First-principles data

According to DFT-PBEsol, ZnBeS2 (Cm, no. 8) has a formation energy of -0.95 eV atom⁻¹.
According to DFT (r2SCAN), barium monosilicide (Pnma, no. 62) (remark: doubtful: it includes the strain energy of another functional's geometry) has a formation energy of -0.49 eV atom⁻¹. When BaSi (Cmcm) is measured, the formation enthalpy is -100.2 kJ/mol (powder, Knudsen effusion vapour pressures).
According to DFT (LDA), Ti2Mo3Si3 (Ibam) (remark: doubtful: it includes the strain energy of another functional's geometry) has a formation energy of -0.62 eV atom⁻¹.
According to SevenNet-l3i5 (machine-learned potential), CuAu2Sr (R-3m, no. 166) has a formation energy of -0.48 eV atom⁻¹.
At the rev-vdW-DF2 level, Ta3GeSi5 (C2) (remark: doubtful: it includes the strain energy of another functional's geometry) shows a formation energy of -0.38 eV atom⁻¹.
According to rMS-RPBEl, Ga7N3Sb2As2 (P1, no. 1) (remark: doubtful: it includes the strain energy of another functional's geometry) has a formation energy of -0.01 eV atom⁻¹.
According to DFT (r2SCAN), Cu5Sn (R32) has a formation energy of 0.05 eV atom⁻¹.
At the DFT (r2SCAN) level, Cs2CaClI3 (Immm) shows a formation energy of -2.12 eV atom⁻¹.